DFT (PBE) run on SrCaO2 (P-6m2), +1% uniaxial strain along [1-100] finished: calculated lowest direct bandgap = 3.395 eV
HSE06 hybrid DFT run on Sn₂S₃Se, atomically thin sheet finished: calculated lowest direct bandgap = 1.978 eV
revPBE run on chromium niobate (#65), +1.5% uniaxial strain along [010] finished: DOS near EF (about ±0.2 eV) = 0.157 states/eV per atom, electron spin polarization in an energy window around EF = 94.92 %, largest on-site spin moment = 2.785 Bohr magnetons
Tersoff (force field) run on GeSi₂ (#8) finished: volume = 21 Å³ per atom
PBE+D3 run on Li4CaSe2I2 (P4/mmm) finished: Debye temperature (elastic) = 210.1 K
DFT-LDA run on tin nitride (#220) (remark: doubtful: it includes the strain energy of another functional's geometry) finished: heat of formation = 0.1 eV atom⁻¹
DFT (PBEsol) run on LaAu (Pm-3m) finished: calculated density = 10.90 g cm⁻³, mean nearest-neighbour distance = 3.215 Å, lattice parameter along the a axis = 3.713 Å, ⟨d⟩ from the Au site to its 8 NNs = 3.215 Å
DFT (PBEsol) run on ilmenite CdSnO3 (R-3) finished: calculated density = 7.173 g cm⁻³, mean nearest-neighbour distance = 2.088 Å, lattice parameter along the a axis = 5.475 Å, unit-cell parameter c = 14.94 Å, minimum Sn–neighbor distance d_min = 2.055 Å; vs experimental value: a = 5.454, c = 14.968 Å (ilmenite); CdSnO3 (perovskite type, Pnma): density 7.615 g/cm³ (X-ray cell volume)
HSE06@PBE run on chalcopyrite BeSiAs2 (I-42d) finished: calculated lowest direct bandgap = 1.627 eV
PBE0@PBE run on WMo₃S₈ (tungsten molybdenum sulfide) (#187), +1% biaxial strain in the (0001) plane, other dimensions held finished: calculated band gap = 1.9 eV
DFT-LDA run on Ca₂TiSnO₆ (calcium titanium tin oxide) (#123) (remark: doubtful) finished: electron band mass = 1.63 m_0
DFT (PBE) run on Ir-Co-Al compound IrCo₄Al₇ (#47) finished: heat of formation = -0.3 eV atom⁻¹
HSE06@PBE run on Rb₂Pd₃Se₄ (rubidium palladium selenide) (#70) finished: calculated lowest direct bandgap = 1.803 eV
r2SCAN meta-GGA run on breithauptite (nickel antimonide), +2% uniaxial strain along [0001], other dimensions held (remark: without LO-TO splitting) finished: highest Γ-point phonon frequency = 233 cm-1
DFT (PBEsol) run on Co₈GeN (#111) finished: calculated band gap = 0.0 eV
PET-OMat-S (machine-learned potential) run on L10 AuCu (P4/mmm), +1% biaxial strain in the (001) plane (remark: doubtful: it relaxed to a cell whose proportions differ from the given one's by over 8%) finished: E(ε) − E(0) = 0.334 meV/atom, average in-plane stress (σxx + σyy)/2 (tensile > 0) = 0.334 GPa
DFT (PBEsol) run on GaAl₂P₂N (#156) finished: heat of formation = -0.5 eV atom⁻¹
DFT (PBE) run on In₃PSb₂ (#119) finished: heat of formation = -0.1 eV atom⁻¹
DFT (PBEsol) run on Cu3Ti-type Cu₃Sn, +2.4% biaxial strain in the (001) plane finished: volume = 14 Å³ per atom; vs experimental value: unstrained Cu3Sn (Pmmn): volume 14.05 Å³/atom (diffraction)
DFT (PBEsol) run on molybdenum ditelluride, atomically thin sheet, +1.5% uniaxial strain in its plane, at right angles to a shortest lattice vector, other dimensions held (remark: doubtful) finished: DOS near EF (about ±0.2 eV) = 0.245 states/eV per atom
PET-OMat-S (machine-learned potential) run on Ru₄GeSi₃ (#146) finished: lowest ω_opt(Γ) (< 0 if imaginary) = 135.4 cm-1
GFN1-xTB (tight binding) run on WSe3 (P4/mbm) (remark: doubtful: it relaxed to a cell whose proportions differ from the given one's by over 8%) finished: volume = 33 Å³ per atom
GLLB-SC run on WMo₃S₂Se₆ (#8), -4.5% biaxial strain in the (100) plane (remark: doubtful) finished: electron band mass = 0.45 m_0
PET-OMAD-S (machine-learned potential) run on MgZnO₂ (magnesium zinc oxide) (#156), -1.5% uniaxial strain along [11-20] finished: E(ε) − E(0) = 0.994 meV/atom, stress along the uniaxial loading direction (positive for tension) = -1.826 GPa